Calculated properties

Within PBEsol+D3, a neutral magnesium monovacancy in RbKMgH4 in I4mm (63-atom supercell) is found to have a calculated max. energy gap near EF of 3.113 eV and a calculated energy gap between occupied and unoccupied states of 0.000 eV. Within HSE, W substituting for Zr in cubic BaZrO3 in Pm-3m (1 in 8) is found to have a calculated max. energy gap near EF of 2.857 eV, a calculated energy gap between occupied and unoccupied states of 0.629 eV, a net magnetic moment of the simulation cell (spin only) of 2 μ_B and a largest atomic spin magnetic moment of 1.424 μ_B. In experiments on undoped BaZrO3 (cubic perovskite, Pm-3m), the band gap is 4.8 eV (powder, UV-visible spectroscopy). Within r2SCAN0, a neutral S-on-Se antisite (site 3 of 3) in Cd3ZnSSe3 in Pm (32-atom cell) is found to have a calculated max. energy gap near EF of 2.589 eV and a calculated energy gap between occupied and unoccupied states of 2.589 eV. Te substituting for Ca in rock-salt CaO in Fm-3m (1 in 16) was studied in HSE (remark: doubtful: the run may have ended in a false, metastable or unconverged electronic or spin state), where its calculated max. energy gap near EF equals 1.585 eV, its calculated energy gap between occupied and unoccupied states equals 1.585 eV, its net magnetic moment of the simulation cell (spin only) equals 2 μ_B and its largest atomic spin magnetic moment equals 0.540 μ_B. In experiments on undoped CaO (NaCl type, Fm-3m), the band gap is 7.0 eV (approximate value). Within HSE06@PBE, ordered CdS0.5Se0.25Te0.25 in Amm2 is found to have a calculated max. energy gap near EF of 1.035 eV and a calculated energy gap between occupied and unoccupied states of 1.035 eV. Within B3LYP, ordered Mg0.25Cd0.5Hg0.25Se in I-42m is found to have a calculated max. energy gap near EF of 1.819 eV and a calculated energy gap between occupied and unoccupied states of 1.819 eV. Within HSE, Mg2PbSnSe4 in Pmm2 is found to have a calculated max. energy gap near EF of 1.134 eV and a calculated energy gap between occupied and unoccupied states of 1.134 eV. K4PdP2S8 in P-1 was studied in RS-DDH, where its calculated max. energy gap near EF equals 3.552 eV and its calculated energy gap between occupied and unoccupied states equals 3.552 eV. A neutral copper antisite on the selenium site (site 2 of 2) in YScCu2O2Se2 in P4mm (32-atom supercell) was studied in HSE (remark: doubtful: the moment doesn't fit the electron count, so bands are partly filled on this k-mesh), where its calculated max. energy gap near EF equals 1.057 eV, its calculated energy gap between occupied and unoccupied states equals 0.000 eV, its net magnetic moment of the simulation cell (spin only) equals 0.750 μ_B and its largest atomic spin magnetic moment equals 0.045 μ_B. Sc2CdSnO6 in R3 was studied in PBEsol+U, where its calculated max. energy gap near EF equals 2.647 eV and its calculated energy gap between occupied and unoccupied states equals 2.647 eV. Gd substituting for La in rhombohedral LaGaO3 in R-3c (1 in 8) was studied in GGA-PBEsol, where its calculated max. energy gap near EF equals 2.867 eV and its calculated energy gap between occupied and unoccupied states equals 2.867 eV. Experimentally, undoped LaGaO3 (orthorhombic perovskite, Pnma) has a band gap of 4.4 eV. Within HSE, HfCrRuAl in F-43m is found to have a calculated max. energy gap near EF of 0.617 eV, a calculated energy gap between occupied and unoccupied states of 0.617 eV and a largest atomic spin magnetic moment of 3.475 μ_B. Cd3Zn4Te7 in P1 was studied in AK13, where its calculated max. energy gap near EF equals 1.996 eV and its calculated energy gap between occupied and unoccupied states equals 1.996 eV. Within DSH, a boron dopant on a platinum site (site 1 of 3) in platinum monosulfide in P42/m (on 1 of 16 sublattice sites) is found to have a calculated max. energy gap near EF of 0.611 eV, a calculated energy gap between occupied and unoccupied states of 0.213 eV, a net magnetic moment of the simulation cell (spin only) of 1 μ_B and a largest atomic spin magnetic moment of 0.380 μ_B. In the lab, undoped PtS (P42/mmc) shows an optical gap of 1.4 eV (at an unstated temperature, by diffuse reflectance). Ga substituting for Se (site 2 of 2) in SeO2 in Pmc21 (1 in 8) was studied in HSE06+D3(BJ) (remark: doubtful), where its calculated max. energy gap near EF equals 3.181 eV. A neutral selenium antisite on the tellurium site (site 2 of 5) in ordered BeZn2Se0.5Te2.5 in Cm (36-atom supercell) was studied in DD-RSH-CAM, where its calculated max. energy gap near EF equals 2.664 eV and its calculated energy gap between occupied and unoccupied states equals 2.664 eV. A neutral tantalum monovacancy in Ba3SrTa2O9 in P63/m (30-atom supercell) was studied in HSEsol (remark: doubtful: the cell, or its vacuum, may be too small for this result), where its calculated max. energy gap near EF equals 2.599 eV, its calculated energy gap between occupied and unoccupied states equals 1.059 eV, its net magnetic moment of the simulation cell (spin only) equals 1 μ_B and its largest atomic spin magnetic moment equals 0.295 μ_B. Within BLYP, silver vanadium oxide in P-1 is found to have a calculated max. energy gap near EF of 0.838 eV and a calculated energy gap between occupied and unoccupied states of 0.838 eV. Experiment gives Ag2V4O11 (C2/m) a band gap of 2.1 eV (nanostructure, UV-vis absorption). Au substituting for Ga in Ga2Se2Te in I41md (1 in 16) was studied in r²SCAN, where its calculated max. energy gap near EF equals 1.762 eV and its calculated energy gap between occupied and unoccupied states equals 0.128 eV. A neutral carbon monovacancy (3-fold site) in K3CuC4N4 in R3c (48-atom supercell) was studied in DD-r2SCANH (remark: doubtful), where its calculated max. energy gap near EF equals 5.704 eV. Within r²SCAN, the neutral barium self-interstitial in Ba6SSe3Te2 in C2/m (36-atom supercell) is found to have a calculated max. energy gap near EF of 2.020 eV and a calculated energy gap between occupied and unoccupied states of 0.000 eV. A neutral Sb-on-As antisite (site 2 of 2) in Ga3Al4As2Sb5 in P1 (28-atom cell) was studied in GGA-PBEsol, where its calculated max. energy gap near EF equals 0.736 eV and its calculated energy gap between occupied and unoccupied states equals 0.736 eV. A neutral Br vacancy (site 2 of 3) in Rb2CuBr3 in Pnma (48-atom cell) was studied in HSE (remark: doubtful: the cell, or its vacuum, may be too small for this result), where its calculated max. energy gap near EF equals 3.163 eV and its calculated energy gap between occupied and unoccupied states equals 0.000 eV. A tellurium dopant on a phosphorus site (site 3 of 3) in Na2Ge3P3 in P-1 (on 1 of 18 sublattice sites) was studied in HSE, where its calculated max. energy gap near EF equals 1.571 eV and its calculated energy gap between occupied and unoccupied states equals 0.000 eV.